| Compound | Symmetry | Case | measured | Theory | Result |
|---|---|---|---|---|---|
| Fe5SiB2 | I4/mcm | - | band gap = 0 eV (metallic, no gap) | PBEsol+DMFT at 600 K with a fixed double counting, paramagnetic | paramagnet's gap by DMFT 0.0 eV; mass enhancement by DMFT 2.56; electronic heat capacity coefficient γ by DMFT, per formula unit 93.7 mJ/(mol K²); largest instantaneous local moment along one axis by DMFT 2.03 μB; paramagnet's largest lasting local moment along one axis by DMFT 1.16 μB |
| orthorhombic PtRh₅Co₄ | C222₁ | - | - | r²SCAN+DMFT at 600 K with a fixed double counting, paramagnetic | paramagnet's gap by DMFT 0.0 eV; largest instantaneous local moment along one axis by DMFT 1.66 μB; paramagnet's largest lasting local moment along one axis by DMFT 0.90 μB |
| CoPd5Ge2Si | Amm2 | double counting: fixed, bands: r2scan, kelvin: 600 | - | r²SCAN+DMFT at 600 K with a fixed double counting, paramagnetic | paramagnet's gap by DMFT 0.0 eV; paramagnet's largest lasting local moment along one axis by DMFT 0.80 μB; largest instantaneous local moment along one axis by DMFT 1.56 μB |
| tetragonal Ga₃Co₂ | I4/mmm | double counting: fixed, bands: pbesol, kelvin: 600 | - | PBEsol+DMFT at 600 K with a fixed double counting, paramagnetic | paramagnet's gap by DMFT 0.0 eV; mass enhancement by DMFT 1.73; electronic heat capacity coefficient γ by DMFT, per formula unit 19.3 mJ/(mol K²); paramagnet's largest lasting local moment along one axis by DMFT 0.54 μB; largest instantaneous local moment along one axis by DMFT 1.51 μB |
| tetragonal In₃Pd₁₁Co₂S₂ | I4/mmm | double counting: fixed, bands: pbesol, kelvin: 600 | - | PBEsol+DMFT at 600 K with a fixed double counting, paramagnetic | paramagnet's gap by DMFT 0.0 eV; mass enhancement by DMFT 1.48; electronic heat capacity coefficient γ by DMFT, per formula unit 32.7 mJ/(mol K²); paramagnet's largest lasting local moment along one axis by DMFT 0.56 μB; largest instantaneous local moment along one axis by DMFT 1.55 μB |
| rhombohedral AlMn₃Hf₂ | R3̄m | double counting: fixed, kelvin: 600 | - | r²SCAN+DMFT at 600 K with a fixed double counting, paramagnetic | paramagnet's gap by DMFT 0.0 eV; largest instantaneous local moment along one axis by DMFT 2.22 μB |
| hexagonal NiCo₄La | P6̄m2 | double counting: fixed, bands: r2scan, kelvin: 600 | - | r²SCAN+DMFT at 600 K with a fixed double counting, paramagnetic | paramagnet's gap by DMFT 0.0 eV; paramagnet's largest lasting local moment along one axis by DMFT 0.60 μB; largest instantaneous local moment along one axis by DMFT 1.53 μB |
| cubic InMnTi₂ | Fm3̄m | double counting: fixed, bands: pbesol, kelvin: 600 | - | PBEsol+DMFT at 600 K with a fixed double counting, paramagnetic | paramagnet's gap by DMFT 0.0 eV; mass enhancement by DMFT 2.17; electronic heat capacity coefficient γ by DMFT, per formula unit 9.9 mJ/(mol K²); lasting local moment by DMFT 1.81 μB; instantaneous local moment by DMFT 2.63 μB |
| BaLaV4As4 | P4/mmm | u: 6.1, j: 0.8, double counting: fixed, bands: pbesol, kelvin: 750 | - | PBEsol+DMFT at 750 K with U = 6.1 eV, J = 0.8 eV and a fixed double counting, paramagnetic | paramagnet's gap by DMFT 0.0 eV; mass enhancement by DMFT 2.39; electronic heat capacity coefficient γ by DMFT, per formula unit 53.2 mJ/(mol K²); paramagnet's largest lasting local moment along one axis by DMFT 1.29 μB; largest instantaneous local moment along one axis by DMFT 2.34 μB |
| tetragonal InFeRh₂ | P4/mmm | double counting: fixed, bands: r2scan, kelvin: 600 | - | r²SCAN+DMFT at 600 K with a fixed double counting, paramagnetic | paramagnet's gap by DMFT 0.0 eV; paramagnet's largest lasting local moment along one axis by DMFT 2.97 μB; largest instantaneous local moment along one axis by DMFT 3.10 μB |
| lacunar spinel Nb₄GaS₈ | - | - | band gap = 0.13 eV (cubic lacunar spinel, single crystal, 300 K, infrared reflectivity) | PBEsol+DMFT at 600 K with a fixed double counting, paramagnetic | paramagnet's gap by DMFT 0.0 eV; mass enhancement by DMFT 1.15; electronic heat capacity coefficient γ by DMFT, per formula unit 17.7 mJ/(mol K²); largest instantaneous local moment along one axis by DMFT 1.68 μB; paramagnet's largest lasting local moment along one axis by DMFT 0.19 μB |
| monoclinic K₄Ti₅C₁₀N₂₀ | C2/m | double counting: fixed, bands: pbesol, kelvin: 600 | - | PBEsol+DMFT at 600 K with a fixed double counting, paramagnetic | paramagnet's gap by DMFT 0.0 eV; mass enhancement by DMFT 2.07; electronic heat capacity coefficient γ by DMFT, per formula unit 66.8 mJ/(mol K²); paramagnet's largest lasting local moment along one axis by DMFT 0.53 μB; largest instantaneous local moment along one axis by DMFT 1.44 μB |
| hexagonal AlMn₂NbC₂ | P6₃/mmc | double counting: fixed, bands: pbesol, kelvin: 600 | - | PBEsol+DMFT at 600 K with a fixed double counting, paramagnetic | paramagnet's gap by DMFT 0.0 eV; mass enhancement by DMFT 2.24; electronic heat capacity coefficient γ by DMFT, per formula unit 38.9 mJ/(mol K²); paramagnet's largest lasting local moment along one axis by DMFT 0.99 μB; largest instantaneous local moment along one axis by DMFT 2.13 μB |
| NbVTe4 | P-3m1 | double counting: fixed, kelvin: 600 | - | PBEsol+DMFT at 600 K with a fixed double counting, paramagnetic | paramagnet's gap by DMFT 0.0 eV; mass enhancement by DMFT 1.90; electronic heat capacity coefficient γ by DMFT, per formula unit 23.2 mJ/(mol K²); paramagnet's largest lasting local moment along one axis by DMFT 1.20 μB; largest instantaneous local moment along one axis by DMFT 2.23 μB |
| cubic Sn₃Mn₈Nb₄Ge | Pm3̄m | double counting: fixed, bands: r2scan, kelvin: 600 | - | r²SCAN+DMFT at 600 K with a fixed double counting, paramagnetic | paramagnet's gap by DMFT 0.0 eV; paramagnet's largest lasting local moment along one axis by DMFT 0.89 μB; largest instantaneous local moment along one axis by DMFT 2.17 μB |
| orthorhombic Al₄CoFe₃ | Cmmm | double counting: fixed, bands: r2scan, kelvin: 600 | - | r²SCAN+DMFT at 600 K with a fixed double counting, paramagnetic | paramagnet's gap by DMFT 0.0 eV; paramagnet's largest lasting local moment along one axis by DMFT 0.83 μB; largest instantaneous local moment along one axis by DMFT 1.77 μB |
| rhombohedral Ru₇CrSi₈ | R3 | double counting: fixed, bands: pbesol, kelvin: 600 | - | PBEsol+DMFT at 600 K with a fixed double counting, paramagnetic | paramagnet's gap by DMFT 0.0 eV; lasting local moment by DMFT 2.53 μB; instantaneous local moment by DMFT 2.97 μB |
| La2FeGa6 | Fm-3m | double counting: fixed, bands: r2scan, kelvin: 600 | - | r²SCAN+DMFT at 600 K with a fixed double counting, paramagnetic | paramagnet's gap by DMFT 0.0 eV; paramagnet's largest lasting local moment along one axis by DMFT 1.45 μB; largest instantaneous local moment along one axis by DMFT 2.16 μB |
| trigonal CoMn₆Nb₄Si | P3̄m1 | double counting: fixed, bands: pbesol, kelvin: 600 | - | PBEsol+DMFT at 600 K with a fixed double counting, paramagnetic | paramagnet's gap by DMFT 0.0 eV; mass enhancement by DMFT 1.48; electronic heat capacity coefficient γ by DMFT, per formula unit 50.8 mJ/(mol K²); paramagnet's largest lasting local moment along one axis by DMFT 0.56 μB; largest instantaneous local moment along one axis by DMFT 2.07 μB |
| trigonal Ir₂Fe₇ | P3̄m1 | double counting: fixed, bands: pbesol, kelvin: 600 | - | PBEsol+DMFT at 600 K with a fixed double counting, paramagnetic | paramagnet's gap by DMFT 0.0 eV; paramagnet's largest lasting local moment along one axis by DMFT 2.41 μB; largest instantaneous local moment along one axis by DMFT 2.69 μB |
| MgCo2Be8Si | P3m1 | double counting: fixed, bands: r2scan, kelvin: 600 | - | r²SCAN+DMFT at 600 K with a fixed double counting, paramagnetic | paramagnet's gap by DMFT 0.0 eV; mass enhancement by DMFT 1.16; electronic heat capacity coefficient γ by DMFT, per formula unit 1.0 mJ/(mol K²); paramagnet's largest lasting local moment along one axis by DMFT 0.04 μB; largest instantaneous local moment along one axis by DMFT 1.28 μB |
| Cu2V6O15 | C2/m | double counting: following, bands: pbesol, kelvin: 600 | - | PBEsol+DMFT at 600 K, paramagnetic | paramagnet's gap by DMFT 0.0 eV; mass enhancement by DMFT 1.84; electronic heat capacity coefficient γ by DMFT, per formula unit 34.2 mJ/(mol K²); paramagnet's largest lasting local moment along one axis by DMFT 0.57 μB; largest instantaneous local moment along one axis by DMFT 1.59 μB |
| VMn5C2 | P21/m | double counting: fixed, bands: pbesol, kelvin: 600 | - | PBEsol+DMFT at 600 K with a fixed double counting, paramagnetic | paramagnet's gap by DMFT 0.0 eV; mass enhancement by DMFT 2.19; electronic heat capacity coefficient γ by DMFT, per formula unit 52.1 mJ/(mol K²); paramagnet's largest lasting local moment along one axis by DMFT 1.16 μB; largest instantaneous local moment along one axis by DMFT 2.39 μB |
| C15 Co₂Ti | Fd3̄m | - | - | r²SCAN+DMFT at 600 K with a fixed double counting, paramagnetic | paramagnet's gap by DMFT 0.0 eV; mass enhancement by DMFT 1.36; electronic heat capacity coefficient γ by DMFT, per formula unit 14.3 mJ/(mol K²); instantaneous local moment by DMFT 1.6 μB; lasting local moment by DMFT 0.20 μB |
| PdTe5 | P2/m | - | - | PBEsol+DMFT at 600 K with a fixed double counting, paramagnetic | paramagnet's gap by DMFT 0.0 eV; mass enhancement by DMFT 1.01; electronic heat capacity coefficient γ by DMFT, per formula unit 5.9 mJ/(mol K²); largest instantaneous local moment along one axis by DMFT 0.80 μB; paramagnet's largest lasting local moment along one axis by DMFT 0.02 μB |
| cubic TiMn₃Te₄ | P4̄3m | double counting: fixed, bands: pbesol, kelvin: 600 | - | PBEsol+DMFT at 600 K with a fixed double counting, paramagnetic | paramagnet's gap by DMFT 0.0 eV; paramagnet's largest lasting local moment along one axis by DMFT 4.31 μB; largest instantaneous local moment along one axis by DMFT 4.36 μB |
| hexagonal Cr₆Ti₆Ge₅Sb | P6̄2m | double counting: fixed, kelvin: 600 | - | PBEsol+DMFT at 600 K with a fixed double counting, paramagnetic | paramagnet's gap by DMFT 0.0 eV; mass enhancement by DMFT 2.90; electronic heat capacity coefficient γ by DMFT, per formula unit 257.0 mJ/(mol K²); lasting local moment by DMFT 1.80 μB; instantaneous local moment by DMFT 2.69 μB |
| cubic PtCo₇B | F4̄3m | double counting: fixed, bands: pbesol, kelvin: 600 | - | PBEsol+DMFT at 600 K with a fixed double counting, paramagnetic | paramagnet's gap by DMFT 0.0 eV; mass enhancement by DMFT 2.25; electronic heat capacity coefficient γ by DMFT, per formula unit 146.0 mJ/(mol K²); paramagnet's largest lasting local moment along one axis by DMFT 1.32 μB; largest instantaneous local moment along one axis by DMFT 1.81 μB |
| tetragonal GaNi₆Co | P4/mmm | - | - | PBEsol+DMFT at 600 K with a fixed double counting, paramagnetic | paramagnet's gap by DMFT 0.0 eV; mass enhancement by DMFT 2.71; electronic heat capacity coefficient γ by DMFT, per formula unit 155.0 mJ/(mol K²); largest instantaneous local moment along one axis by DMFT 1.78 μB; paramagnet's largest lasting local moment along one axis by DMFT 1.36 μB |
| trigonal Co₉MnLu₆Si₂ | P3̄m1 | j: 0.7, double counting: fixed, bands: pbesol, kelvin: 600 | - | PBEsol+DMFT at 600 K with J = 0.7 eV and a fixed double counting, paramagnetic | paramagnet's gap by DMFT 0.0 eV; mass enhancement by DMFT 1.63; electronic heat capacity coefficient γ by DMFT, per formula unit 84.9 mJ/(mol K²); paramagnet's largest lasting local moment along one axis by DMFT 1.76 μB; largest instantaneous local moment along one axis by DMFT 2.60 μB |
| rhombohedral NbHfC₂ | R3̄m | - | - | r²SCAN+DMFT at 600 K with a fixed double counting, paramagnetic | paramagnet's gap by DMFT 0.0 eV; mass enhancement by DMFT 1.04; electronic heat capacity coefficient γ by DMFT, per formula unit 3.0 mJ/(mol K²); largest instantaneous local moment along one axis by DMFT 1.64 μB; paramagnet's largest lasting local moment along one axis by DMFT 0.06 μB |
| Lu2Fe3CoSi4 | P4/nmm | double counting: fixed, bands: r2scan, kelvin: 600 | - | r²SCAN+DMFT at 600 K with a fixed double counting, paramagnetic | paramagnet's gap by DMFT 0.0 eV; paramagnet's largest lasting local moment along one axis by DMFT 1.06 μB; largest instantaneous local moment along one axis by DMFT 1.97 μB |